Computed values

| Crystal | Symmetry | Case | Theory | Remark | Result | observed |
|---|---|---|---|---|---|---|
| Ti2Ni3CuGa2 | P3m1 | - | DFT-r2SCAN | - | density 7.444 g/cm³; mean distance to the nearest neighbour 2.429 Å; lattice constant a 4.009 Å; lattice constant c 7.611 Å; mean distance from Ti to its 14 nearest neighbours 2.777 Å | - |
| scheelite-type CaMoO4 | I41/a | - | DFT-r2SCAN | - | formation energy -2.79 eV/atom | formation enthalpy = -1541.4 kJ/mol, or -2.6626 eV/atom (single crystal, 298 K) |
| ordered Hf0.5Zr0.5Ge2 | Amm2 | 1 + 1 superlattice | DFT-r2SCAN | - | calculated band gap 0.00 eV | - |
| BSe | - | two-dimensional (2D) nanosheet, two layers, parallel, Se over B | r2SCAN+rVV10 | - | electron affinity 3.02 eV | - |
| HfO2 | Pmn21 | - | PBEsol+SOC | - | electron effective mass 1.15 m_e | - |
| SrAuP | I-4m2 | - | DFT-PBEsol | - | density of states within about 0.4 eV of the Fermi level 0.238 states/eV per atom | - |
| Lu2NAs | R-3m | - | DFT-HSE06 | - | density of states within about 0.4 eV of the Fermi level 0.111 states/eV per atom | - |
| Mo4IrRhCo2 | P4/mmm | 1 + 1 superlattice | DFT-HSE06 | - | density of states within about 0.4 eV of the Fermi level 0.413 states/eV per atom | - |
| Sc2Ru3Co | R-3m | - | DFT-r2SCAN | - | volume 15.5 Å³/atom | - |
| Nb5RuSiGe | Pmm2 | 1 + 1 superlattice | DFT-HSE06 | - | density of states within about 0.4 eV of the Fermi level 0.368 states/eV per atom | - |
| Ca2MgH6 | P-3m1 | - | DFT-PBEsol | - | volume 10.0 Å³/atom | - |
| MgZrCo2Ni2 | Imm2 | 1 + 1 superlattice | DFT (LDA) | - | density of states within about 0.4 eV of the Fermi level 1.038 states/eV per atom; spin polarisation near the Fermi level -21.58 %; largest spin moment on one atom 0.523 μB | - |
| GdYIn2Al4 | P4/mmm | 2 + 2 superlattice | DFT-HSE06 | - | density of states within about 0.4 eV of the Fermi level 0.322 states/eV per atom; spin polarisation near the Fermi level -3.96 %; largest spin moment on one atom 7.149 μB | - |
| Ti2Ni3 | I4/mmm | - | DFT-PBEsol | - | density 7.245 g/cm³; mean distance to the nearest neighbour 2.497 Å; lattice constant a 3.066 Å; lattice constant c 13.25 Å; mean distance from Ni to its 14 nearest neighbours 2.702 Å | - |
| ordered ZrSi0.5Ge1.5 | Amm2 | - | SCAN | - | density of states within about 0.4 eV of the Fermi level 0.697 states/eV per atom | - |
| NbMoS4 | R-3m | 1 + 1 superlattice | GFN1-xTB (tight binding) | doubtful: it relaxed to a cell whose proportions differ from the given one's by over 8% | volume 17.1 Å³/atom | - |
| YGaGe2 | P4/mmm | - | TM | - | density of states within about 0.4 eV of the Fermi level 0.385 states/eV per atom | - |
| Cr5Ge | Cmmm | - | AM05 | doubtful: it includes the strain energy of another functional's geometry | formation energy -0.06 eV/atom | - |
| Sc2C3N6 | C2/m | - | DFT-HSE06 | - | median energy of the optical transitions 7.042 eV | - |
| TiTaRuNi3 | R3m | - | MACE-MPA-0 (machine-learned potential) | - | elastic constant C44 77.86 GPa; highest zone-centre vibration of the computed cell 363.5 cm⁻¹; Poisson's ratio (Hill average) 0.328; longitudinal speed of sound in a polycrystal 5.583 km/s; transverse speed of sound in a polycrystal 2.825 km/s; elastic Debye temperature 396.6 K | - |
| Ca4Pt4AlCd | Pmmm | 1 + 1 superlattice | optB88-vdW | - | density of states within about 0.4 eV of the Fermi level 0.391 states/eV per atom | - |
| ZrTaC2 | P-3m1 | 3 + 3 superlattice | rMS-RPBEl | - | calculated band gap 0.00 eV | - |
| Fe3Pd4Ni | I4/mmm | - | MACE-MPA-0 (machine-learned potential) | - | shear modulus (Hill average) 75.38 GPa; Young's modulus (Hill average) 197.3 GPa; elastic constant C11 237.5 GPa; elastic constant C12 139.7 GPa; elastic constant C13 141.3 GPa; elastic constant C33 225.8 GPa | - |
| ordered Hf0.5Zr0.5B2 | P6/mmm | 2 + 2 superlattice | DFT-HSE06 | - | density of states within about 0.4 eV of the Fermi level 0.083 states/eV per atom; shear modulus (Hill average) 259.6 GPa; Young's modulus (Hill average) 582.6 GPa; elastic constant C11 626.2 GPa; elastic constant C12 54.84 GPa; elastic constant C13 120.2 GPa | Hf0.5Zr0.5B2 (alloy, P6/mmm): Young's modulus = 528.2 GPa (98% dense, micro-indentation) |
| Mo2CoCu | Pmm2 | - | DFT-PBEsol | - | density of states within about 0.4 eV of the Fermi level 0.790 states/eV per atom; highest zone-centre vibration of the computed cell 279.8 cm⁻¹ | - |
| CoPdSi2 | Pmn21 | 2 + 2 superlattice | SOGGA | - | density of states within about 0.4 eV of the Fermi level 0.334 states/eV per atom | - |
| SrNiSnGe2 | I4mm | - | PET-OMat-S (machine-learned potential) | - | bulk modulus 66 GPa | - |
| TaTiSi2 | Pmc21 | 2 + 2 superlattice | DFT-r2SCAN | - | density of states within about 0.4 eV of the Fermi level 0.477 states/eV per atom | - |
| Ag2InGaO4 | P2/m | 1 + 1 superlattice | DFT (LDA) | - | electron effective mass 0.30 m_e | - |
| HfTiAg2 | P21/m | 4 + 4 superlattice | MACE-MPA-0 (machine-learned potential) | - | volume 18.4 Å³/atom | - |
| SrZn2Bi2 | I4/mmm | - | SG4 | doubtful: it includes the strain energy of another functional's geometry | formation energy -0.29 eV/atom | - |
| Pt2Mg3Ag3 | R-3m | 1 + 1 superlattice | DFT-PBEsol | doubtful: two programs disagree under PBEsol | refractive index at 193 nm 1.093 | - |